Computed values

DFT (PBE) gives Ti<sub>2</sub>PbCaO<sub>6</sub> (I4mm, #107) a lowest q = 0 optical phonon frequency ν<sub>opt</sub> (minus sign if imaginary) of -51.42 cm⁻¹, an average high-frequency dielectric constant of 5.541, a static refractive index n(0) averaged over directions of 2.354 and a Δn (n<sub>e</sub> − n<sub>o</sub>) of -0.114.

MACE-MPA-0 (machine-learned potential) predicts that Ag2Ga3 (P-3m1) has a lowest q = 0 optical phonon frequency ν<sub>opt</sub> (minus sign if imaginary) of 45.24 cm⁻¹.

r2SCAN meta-GGA predicts that rhombohedral lanthanum aluminum oxide (R-3c, #167) (+2.25% uniaxial strain along [11-20]) has a lowest q = 0 optical phonon frequency ν<sub>opt</sub> (minus sign if imaginary) of 55.46 cm⁻¹.

DFT (PBE) gives AgNaO (I4/mmm, #139) (-2% uniaxial strain along [001]) a lowest q = 0 optical phonon frequency ν<sub>opt</sub> (minus sign if imaginary) of 57.40 cm⁻¹, an average high-frequency dielectric constant of 4.501 and a static refractive index n(0) averaged over directions of 2.122.

MACE-MPA-0+D3(BJ) (machine-learned potential) gives Mo<sub>2</sub>Ta<sub>2</sub>O<sub>11</sub> (R-3m, #166) (at 8 GPa) a lowest q = 0 optical phonon frequency ν<sub>opt</sub> (minus sign if imaginary) of 48.63 cm⁻¹.

revPBE predicts that InAg (C2/m, #12) has a lowest q = 0 optical phonon frequency ν<sub>opt</sub> (minus sign if imaginary) of 57.71 cm⁻¹.

revPBE predicts that 4H-carborundum (P6<sub>3</sub>mc, #186) has a lowest q = 0 optical phonon frequency ν<sub>opt</sub> (minus sign if imaginary) of 193.6 cm⁻¹.

PET-OMat-S (machine-learned potential) predicts that GaIn<sub>2</sub>PSb<sub>2</sub> (Imm2, #44) (+3.6% shear strain between [100] and [001]) has a lowest q = 0 optical phonon frequency ν<sub>opt</sub> (minus sign if imaginary) of 42.30 cm⁻¹.

PBE+D3(BJ) predicts that W<sub>2</sub>SSe<sub>3</sub> (Pmn2<sub>1</sub>, #31) has a lowest q = 0 optical phonon frequency ν<sub>opt</sub> (minus sign if imaginary) of 26.53 cm⁻¹, an average high-frequency dielectric constant of 12.75 and a static refractive index n(0) averaged over directions of 3.570.

DFT (PBEsol) gives AgHf<sub>2</sub> (I4/mmm, #139) a lowest q = 0 optical phonon frequency ν<sub>opt</sub> (minus sign if imaginary) of 109.2 cm⁻¹.

DFT (PBEsol) predicts that PbFCl-type BaFCl (on the lattice of BaFBr) has a lowest q = 0 optical phonon frequency ν<sub>opt</sub> (minus sign if imaginary) of 73.63 cm⁻¹, an average high-frequency dielectric constant of 2.943, a static refractive index n(0) averaged over directions of 1.716 and a Δn (n<sub>e</sub> − n<sub>o</sub>) of -0.015. Experimentally, unstrained BaFCl (tetragonal, P4/nmm) has a refractive index of 1.64 (at 589 nm).

r2SCAN+D3(BJ) gives matlockite-type SrFCl (P4/nmm) a lowest q = 0 optical phonon frequency ν<sub>opt</sub> (minus sign if imaginary) of 108.7 cm⁻¹, an average high-frequency dielectric constant of 2.779, a static refractive index n(0) averaged over directions of 1.667 and a Δn (n<sub>e</sub> − n<sub>o</sub>) of -0.017. When SrFCl (P4/nmm) is measured, the electronic permittivity is 2.645 (along c) and the refractive index is 1.651 (tetragonal, at 589 nm, in the basal plane).